First-principles data

monoclinic PaOF3 (C2/m); r2SCAN+rVV10; average volume per atom: 14 Å^3/atom
orthorhombic KMn2F6 (Ima2); r2SCAN+U; average volume per atom: 16 Å^3/atom
SrY2Te4 (P2/m); r2SCAN+rVV10; ρ_calc: 5.06 g/cm^3; energy relative to competing phases: 17 meV per atom; cohesive energy E_c: 4.72 eV per atom
orthorhombic V2OBr2 (Fddd); r2SCAN+U; maximum atomic magnetic moment μ_max: 2.16 μB; saturation magnetisation μ_0M_s: 0.00 T; magnetic energy difference ΔE = E_other − E_FM (lowest-energy other order): -118 meV per magnetic atom
Cs4CrSiP4 (C2/m); r2SCAN+rVV10; maximum atomic magnetic moment μ_max: 1.94 μB; saturation magnetisation μ_0M_s: 0.00 T; magnetic energy difference ΔE = E_other − E_FM (lowest-energy other order): -20.3 meV per magnetic atom
orthorhombic Ca5Ga2As6 (Pbam); r2SCAN+rVV10; ρ_calc: 4.28 g/cm^3; energy relative to competing phases: -20 meV per atom; cohesive energy E_c: 3.87 eV per atom [experiment: density = 4.218 g/cm³ (orthorhombic, X-ray density)]
rhombohedral CsSbBr6 (R-3); AFQMC on cohesion (against r2SCAN); AFQMC correction to the cohesive energy: 0.09 eV per atom
rhombohedral GeAsF7 (R3m); rev-vdW-DF2; calculated direct gap E_g^dir: 4.79 eV
hexagonal Th3PaSb5 (P63/mcm); r2SCAN+rVV10; maximum atomic magnetic moment μ_max: 0.78 μB; saturation magnetisation μ_0M_s: 0.05 T; absolute DOS spin polarization at E_F: 23 %; magnetic energy difference ΔE = E_other − E_FM (lowest-energy other order): 5 meV per magnetic atom
Lu4As2Te3 (Immm); HSE06; calculated direct gap E_g^dir: 0.77 eV
orthorhombic BaRuO4 (Pnma); PBEsol; ΔE_f: -1.7 eV per atom
monoclinic TaSbO4 (C2/c); PBE; calculated direct gap E_g^dir: 2.52 eV [experiment: TaSbO4 (Pna21): band gap = 3.7 eV (powder, diffuse reflectance)]